{"compound": "tetragonal MgScSe2I", "space_group": "I-4m2", "system": "(100) surface plane, 8.5 Å film", "method": "PBEsol", "valence band maximum below the vacuum level [eV]": 5.1}
{"compound": "monoclinic WMo2S6", "space_group": "Cm", "system": "nanosheet, 2 layers", "method": "PBE+D3(BJ)", "remark": "doubtful", "electron affinity χ [eV]": 4.2}
{"compound": "B2 ScRu", "space_group": "Pm-3m", "method": "PBEsol", "DOS within ~0.4 eV of E_F [states/eV per atom]": 0.855}
{"compound": "tetragonal LiMgN", "space_group": "P4_2/mmc", "system": "(101) surface plane, 11.5 Å film", "method": "HSE06@PBE", "calculated VBM–CBM gap [eV]": 2.2, "measured": "bulk LiMgN (alloy, Fm-3m): band gap = 3.2 eV (photoacoustic spectroscopy)"}
{"compound": "trigonal TaNbS4", "space_group": "P-3m1", "system": "bromine atom occupying a sulfur lattice site (BrS) (site 1 of 4), 12.5% Br", "method": "PBE+D3(BJ)", "DOS within ~0.4 eV of E_F [states/eV per atom]": 0.493}
{"compound": "monoclinic GeSiO4", "space_group": "P2_1/c", "system": "(001) surface plane, 9.4 Å film", "method": "PBE", "electron affinity χ [eV]": 4.6}
{"compound": "cubic SnTe", "system": "(001) surface plane, 19.2 Å film", "method": "SCAN", "electron affinity χ [eV]": 3.8, "measured": "SnTe (Fm-3m): electron affinity = 4.2 eV (8e+20 carriers per cm³, from Al-Al2O3-SnTe junction, tunnelling)"}
{"compound": "MoSi2C3", "space_group": "Imm2", "system": "(010) surface, 19.3 Å film", "method": "LDA", "remark": "doubtful: it includes the strain energy of another functional's geometry", "surface formation energy [J/m²]": 1.7}
{"compound": "monoclinic AlGa2P3O12", "space_group": "C2", "method": "PBE", "m_e* [m_0]": 0.58}
{"compound": "bcc In", "system": "(110) surface plane, 10.8 Å film", "method": "PBE+D3", "DOS within ~0.2 eV of E_F [states/eV per atom]": 0.485}
{"compound": "TaRu3", "space_group": "Pm-3m", "system": "(111) surface, 4.5 Å film", "method": "r2SCAN", "calculated VBM–CBM gap [eV]": 0.0}
{"compound": "trigonal CdHgZnS3", "space_group": "P3m1", "system": "antimony atom occupying a sulfur lattice site (SbS) (next to 1 Cd and 3 Zn), 16.7% Sb", "method": "r2SCAN", "calculated E_LUMO − E_HOMO [eV]": 0.000}
{"compound": "trigonal CdZnSe2", "space_group": "P3m1", "system": "(11-20) surface plane, 6.1 Å film", "method": "HSE06@PBE", "calculated E_g (direct) [eV]": 2.928, "measured": "bulk CdZnSe2 (alloy, F-43m): band gap = 2.1 eV (experimental value quoted from Adachi's 2009 compilation)"}
{"compound": "tetragonal Sc2InN3", "space_group": "I4/mmm", "system": "(110) surface plane, 4.5 Å film", "method": "PBEsol", "calculated VBM–CBM gap [eV]": 1.0}
{"compound": "CdPb", "space_group": "R-3m", "method": "PBEsol", "unit-cell edge length a [Å]": 3.381, "unit-cell parameter c [Å]": 15.87, "theoretical density [g/cm^3]": 10.14, "mean nearest-neighbour distance [Å]": 3.287, "minimum interatomic distance [Å]": 3.287}
{"compound": "BaPtSi", "space_group": "P213", "system": "neutral Pt vacancy, 24-atom cell", "method": "PBE", "DOS within ~0.4 eV of E_F [states/eV per atom]": 0.351}
{"compound": "orthorhombic Cd2ZnSeTe2", "space_group": "Imm2", "system": "(010) surface plane, 8.7 Å film", "method": "LDA", "mean nearest-neighbour distance [Å]": 2.584, "slab thickness d between the centres of the outermost atoms [Å]": 7.179, "minimum interatomic distance [Å]": 2.441}
{"compound": "orthorhombic TiO2", "space_group": "Pnma", "system": "(010) surface plane, 3.8 Å film", "method": "PBE+U", "electron affinity χ [eV]": 3.8, "measured": "TiO2 (phase not stated): electron affinity = 4.1 eV (from conduction band minimum versus vacuum)"}
{"compound": "monoclinic Na4PdPtAs4", "space_group": "C2/m", "system": "(100) surface plane, 13.6 Å film", "method": "PW91", "DOS within ~0.2 eV of E_F [states/eV per atom]": 0.121}
{"compound": "Mo2WSe3Te3", "system": "nanosheet", "method": "r2SCAN", "remark": "doubtful: the cell and its end members may not have kept one structure", "ΔE_mix vs. isostructural 2D WSeTe and 2D MoSeTe [meV/atom]": -2.064}
{"compound": "hexagonal Ti2SiGe", "space_group": "P-6m2", "system": "neutral titanium vacancy (VTi), 36-atom cell", "method": "PBEsol", "DOS within ~0.4 eV of E_F [states/eV per atom]": 0.613}
{"compound": "rhombohedral CdZnAsI", "space_group": "R3m", "system": "(11-20) surface plane, 6.6 Å film", "method": "PBEsol", "valence band maximum below the vacuum level [eV]": 5.3}
{"compound": "FeB-type TiSi", "space_group": "Pnma", "system": "Zr substituting for Ti, 1 in 16", "method": "PBE", "DOS within ~0.4 eV of E_F [states/eV per atom]": 0.420}
{"compound": "rhombohedral Hf2Zr2N3", "space_group": "R3m", "system": "niobium atom occupying a hafnium lattice site (NbHf) (6-fold site), 1 in 8", "method": "PBEsol", "remark": "doubtful: the average over energy may be far from the value at the Fermi level itself, and can even change the other way", "DOS within ~0.4 eV of E_F [states/eV per atom]": 0.418}